barium manganese arsenide BaMn2As2 (#139), +3% biaxial strain in the (110) plane by DFT (PBEsol) → DOS near EF (about ±0.2 eV) 0.175 states/eV per atom, highest spin magnetic moment among all atomic sites 3.184 Bohr magnetons, strain energy per atom 11.93 meV/atom, avg. in-plane stress (+ = tension) 2.896 GPa; vs measured: unstrained BaMn2As2 (tetragonal ThCr2Si2-type, I4/mmm): ordered moment = 3.88 μB (for Mn, 10 K, neutron powder diffraction)
ordered Sc0.5Ga0.5N (#156), -1% biaxial strain in the (11-20) plane by DFT (PBE) → atomic volume 13.1 A^3/atom
iron cobalt nickel boride Fe2CoNiB4 (#6), +2% biaxial strain in the (001) plane by DFT (r2SCAN) (remark: doubtful) → DOS near EF (about ±0.2 eV) 0.478 states/eV per atom, electron spin polarization in an energy window around EF -6.33 %, highest spin magnetic moment among all atomic sites 1.752 Bohr magnetons
K2Hf2O5 (Pnna), -0.75% biaxial strain in the (001) plane by DFT (PBEsol) → atomic volume 14.7 A^3/atom
Cd5SSe2Te2 (Imm2) by DFT (PBEsol) → formation energy -0.37 eV/atom
wurtzite ZnS (#186), started as wurtzite by DFT (r2SCAN) (remark: without LO-TO splitting) → highest Γ-point phonon frequency 340 cm^-1; vs measured: ZnS (F-43m): highest zone-centre phonon = 276.9 cm⁻¹ (inelastic neutron scattering at room temperature)
C15 Ir2Ca by PET-OMAD-S (machine-learned potential) → atomic volume 17.5 A^3/atom
Cu3Al5 intermetallic (#6), -3.6% biaxial strain in the (001) plane, other dimensions held by revPBE+D3(BJ) → DOS near EF (about ±0.2 eV) 0.281 states/eV per atom
zinc-blende SnC (#216) by PET-MAD-S 1.6 (machine-learned potential) → atomic volume 16.1 A^3/atom
InSbTe3, sheet, -1% biaxial strain in its plane by DFT (PBEsol) → average distance from each atom to its closest neighbor 2.951 Å, thickness between the outermost atoms 7.143 Å, shortest Sb nearest-neighbour distance 2.969 Å, maximum first-shell Sb–neighbour separation r_max 3.125 Å
paraelectric CsH2PO4, -1.5% uniaxial strain along [001] by DFT (r2SCAN) → minimum optical phonon frequency ω_min at the Γ point (imaginary modes negative) -767.1 cm^-1, mean electronic dielectric constant ε∞ 2.344, direction-averaged n(0) 1.531; vs measured: unstrained CsH2PO4 (P21/m): refractive index = 1.508 (at 589 nm, least principal value, optical microscopy)
RhCoAl2 intermetallic (#123), -1.5% uniaxial strain along [100] by MACE-MPA-0 (machine-learned potential) → minimum optical phonon frequency ω_min at the Γ point (imaginary modes negative) 171.1 cm^-1